First-principles data

r²SCAN+D3(BJ) predicts that a two-dimensional (2D) nanosheet of titanium tin platinum sulfide (TiSnPtS6) in R3 (4 layers thick) has a mean electron effective mass of 0.99 electron masses. PBEsol predicts that an As_Se center in a sheet of Bi2S2Se (sublattice concentration 1/7) has a net spin moment of the cell of 1 μB and a largest spin moment on one atom of 0.234 μB. r²SCAN predicts that a neutral V_Ga center (7-fold site) in Ba-Co-Ga compound BaCoGa4 in Pmma (supercell size: 24 atoms, reference: pure elements) has a formation energy of 1.34 eV. r²SCAN predicts that a neutral Zr vacancy in MgZrGa6 in P4/mmm (32-atom cell, from the pure elements) has a formation energy of 2.43 eV. SG4 predicts that LiCl2 in P-1 has a calculated smallest direct gap of 2.644 eV. HSE06 gives a (11-20) film of SrPtAs (about 11 Å thick (on the ordered crystal's own axes), with Ba for the outermost Sr) a density of states within about 0.2 eV of the Fermi level of 0.296 states/eV per atom. PBEsol predicts that a neutral V_Si center (site 4 of 11) in ordered Ge0.0625Si0.9375 in Pmm2 (32 atoms per supercell) has a mean outward shift of the defect site's first shell of neighbours of -0.196 Å and a largest shift of a host atom of 0.405 Å. LDA predicts that Co substituting for Ni in ZrNi4In in F-43m (1 in 16) has a density of states within about 0.4 eV of the Fermi level of 0.862 states/eV per atom. HSE06 gives the (110) facet of Sr-Mg-La compound SrMg3La2 in P4/mmm (11.3 Å thick layer) (remark: doubtful) a density of states within about 0.2 eV of the Fermi level of 0.720 states/eV per atom. r²SCAN gives a Mg_Ti center (6-fold site) in titanium(II) oxide (TiO) in P-62m (sublattice concentration 1/18) a lattice constant a of 4.990 Å, a lattice constant c of 2.857 Å, a mean distance from the doped site to its 6 nearest neighbours of 2.094 Å and a change in volume per atom of 0.091 %. MS1 predicts that a Mn_Pt center in B20 PtAl in P2_13 (3.12% Mn substitution) has a density of states within about 0.4 eV of the Fermi level of 0.181 states/eV per atom, a spin polarisation near the Fermi level of -15.83 % and a largest spin moment on one atom of 3.709 μB. PET-OMat-S+D3(BJ) (machine-learned potential) gives Sb2TeSe2 in C2/m a volume of 28.2 Å³ per atom. Experiment gives Sb2TeSe2 (R3m) a volume of 28.79 Å³/atom (diffraction).